{"compound": "MnP-type NiSi", "space_group": "Pnma", "system": "(100) surface, 5.1 Å film", "method": "DFT (PBE)", "workfunction [eV]": 4.81, "experimental value": "NiSi (Pnma): work function 4.84 eV (approximate value)"}
{"compound": "Mg₄TeSe₃", "space_group": "P-43m, cubic", "system": "Se-site Cl (Cl(Se)), 1 of 12 replaced", "method": "DFT (PBEsol)", "calculated widest DOS gap near the Fermi level E_F [eV]": 1.831, "calculated ε(lowest unoccupied) − ε(highest occupied) [eV]": 0.000}
{"compound": "D019 Ti3In", "space_group": "P63/mmc", "system": "(0001) surface, 4.7 Å film", "method": "revPBE", "workfunction [eV]": 3.72}
{"compound": "In₂GaAl₂As₅", "space_group": "R3m, rhombohedral", "method": "MACE-MPA-0 (machine-learned potential)", "bulk modulus [GPa]": 62}
{"compound": "Cu₇AgCd₄", "space_group": "Amm2, orthorhombic", "method": "DFT (PBE)", "DOS within ~0.4 eV of E_F [states/eV per atom]": 0.354}
{"compound": "TaMoCN", "space_group": "P3m1, trigonal", "system": "(11-20)-oriented surface, 7.3-Å-thick slab", "method": "DFT (PBEsol)", "workfunction [eV]": 3.92}
{"compound": "HfZrTi₂O₈", "space_group": "Pmmm, orthorhombic", "method": "rSCAN", "remark": "doubtful: it includes the strain energy of another functional's geometry", "ΔE_f [eV per atom]": -3.55}
{"compound": "gallium monoselenide", "system": "Se-site I (I(Se)) in a sheet, 1 of 18 replaced", "method": "DFT-LDA", "remark": "doubtful: it includes the strain energy of another functional's geometry", "substitution energy E_sub [eV]": 1.41}
{"compound": "NbW₂", "space_group": "P-3m1, trigonal", "method": "DFT (PBEsol)", "atomic volume [Å3/atom]": 16.2}
{"compound": "Zn6TeS2Se3", "space_group": "C2", "system": "(100) surface, 6.0 Å film", "method": "DFT (PBEsol)", "specific surface energy [J m-2]": 0.48}
{"compound": "rocksalt thallium monobromide", "system": "neutral H at an interstitial site (Hᵢ), 32-atom supercell", "method": "r2SCAN meta-GGA", "net spin magnetisation per cell [μ_B]": 1, "largest local spin magnetic moment μ_spin [μ_B]": 0.746}
{"compound": "diarsenic triselenide", "space_group": "P2₁/c, monoclinic", "system": "two-dimensional crystal, 2-layer", "method": "PBE+D3(BJ)", "electron affinity [eV]": 3.98}
{"compound": "wolframite-type manganese(II) molybdate", "system": "Mo-site Cr (Cr(Mo)), 1 of 4 replaced", "method": "DFT (PBEsol)", "substitution energy E_sub [eV]": 0.31}
{"compound": "Ca₂NbTiO₆", "space_group": "P4/mmm, tetragonal", "method": "DFT (PBE)", "calculated bandgap energy [eV]": 0.00}
{"compound": "Al3BAs4", "space_group": "R3m", "system": "neutral As vacancy (site 4 of 4), 32-atom cell", "method": "DFT (PBEsol)", "average displacement of first-nearest-neighbor atoms away from the defect site [Å]": -0.227, "maximum atomic displacement in the host lattice [Å]": 0.273}
{"compound": "RuRhGa₂", "space_group": "Fm-3m, cubic", "system": "(110)-oriented surface, 6.3-Å-thick slab", "method": "DFT (PBEsol)", "workfunction [eV]": 4.82}
{"compound": "Mo4SSeTe6", "space_group": "Pm", "system": "neutral Te vacancy (site 4 of 6), 24-atom cell, from the pure elements", "method": "PET-OMAD-S (machine-learned potential)", "remark": "doubtful: it includes the strain energy of another functional's geometry", "formation energy E_f [eV]": 2.69}
{"compound": "Mg₂SnBr₆", "space_group": "C2/m, monoclinic", "method": "PET-OMat-S+D3(BJ) (machine-learned potential)", "bulk modulus [GPa]": 17}
{"compound": "TaVO₄", "space_group": "Cmmm, orthorhombic", "system": "(100)-oriented surface, 6.6-Å-thick slab", "method": "vdW-DF", "remark": "doubtful: it includes the strain energy of another functional's geometry", "specific surface energy [J m-2]": 0.92}
{"compound": "RhIrO4", "space_group": "Cmmm", "system": "(010) surface, 6.4 Å film", "method": "DFT (PBE)", "avg. NN distance r_NN [Å]": 1.969, "geometric slab thickness excluding atomic radii [Å]": 5.812, "minimum nearest-neighbour distance [Å]": 1.966}
{"compound": "CdAs2O6", "space_group": "P-31m", "system": "(11-20) surface, 4.9 Å film", "method": "DFT (PBE)", "calculated min. direct gap [eV]": 2.328}
{"compound": "SnGeN₂", "space_group": "Ima2, orthorhombic", "method": "PBE0@PBE", "calculated min. direct gap [eV]": 2.833}
{"compound": "rock-salt ZnO", "space_group": "Fm-3m", "system": "neutral O interstitial, 32-atom cell", "method": "PBE0@PBE", "calculated widest DOS gap near the Fermi level E_F [eV]": 3.369, "calculated ε(lowest unoccupied) − ε(highest occupied) [eV]": 3.369, "experimental value": "undoped ZnO (P63mc): band gap 3.44 eV"}
{"compound": "molybdenum mononitride", "space_group": "P6₃/mmc, hexagonal", "method": "DFT (PBEsol)", "remark": "doubtful: the average over energy may be far from the value at the Fermi level itself, and can even change the other way", "DOS within ~0.4 eV of E_F [states/eV per atom]": 0.412}
{"compound": "HfTa₂TiO₈", "space_group": "Cmm2, orthorhombic", "method": "DFT (PBE)", "mass density [g/cc]": 8.242, "avg. NN distance r_NN [Å]": 2.020, "lattice parameter along the a axis [Å]": 6.802, "lattice constant b [Å]": 6.813, "lattice constant c [Å]": 6.228, "avg. distance from Ta to its 6 NNs [Å]": 2.024}
{"compound": "Hf4CN3", "space_group": "Pm-3m", "system": "S substituting for C, 1 in 4", "method": "DFT (PBEsol)", "substitution energy E_sub [eV]": 1.26}
{"compound": "HgZnSSe", "space_group": "P3m1, trigonal", "system": "(11-20)-oriented surface, 10.1-Å-thick slab", "method": "DFT (PBEsol)", "E_vac − E_VBM [eV]": 5.64}
{"compound": "CoAgSn₂", "space_group": "Pmn2₁, orthorhombic", "system": "(010)-oriented surface, 13.8-Å-thick slab", "method": "WC", "remark": "doubtful: it includes the strain energy of another functional's geometry", "specific surface energy [J m-2]": 0.89}
{"compound": "L12 HfIr₃", "system": "neutral Hf monovacancy (V(Hf)), Hf-rich limit, 32-atom supercell", "method": "DFT (PBE)", "formation energy E_f [eV]": 6.20}
{"compound": "NbVAsP", "space_group": "Imm2, orthorhombic", "system": "(100)-oriented surface, 8.3-Å-thick slab", "method": "DFT (PBE)", "specific surface energy [J m-2]": 2.34}
{"compound": "tetragonal strontium magnesium tungstate", "system": "neutral Mg monovacancy (V(Mg)), 40-atom supercell", "method": "DFT-LDA", "remark": "doubtful: the moment doesn't fit the electron count, so bands are partly filled on this k-mesh", "calculated widest DOS gap near the Fermi level E_F [eV]": 3.036, "calculated ε(lowest unoccupied) − ε(highest occupied) [eV]": 0.000, "experimental value": "undoped Sr2MgWO6 (I4/m): optical gap 3.6 eV (at room temperature, from the onset of optical absorption)"}
{"compound": "CdMnCl₄", "space_group": "C2/m, monoclinic", "method": "rev-vdW-DF2", "remark": "doubtful", "directionally averaged hole effective mass (harmonic mean) [m_0]": 1.633}